Simulation summary

compound, space group, case, experiment, theory, V/N [Å3/atom]
3C-SiC, F-43m, under an applied pressure of 10 GPa, SiC (F-43m) at ambient pressure: volume 10.35 Å³/atom (diffraction), AM05, 9.9
TaB, Cmcm, -, volume 11.21 Å³/atom (diffraction), MACE-MPA-0 (machine-learned potential), 11.3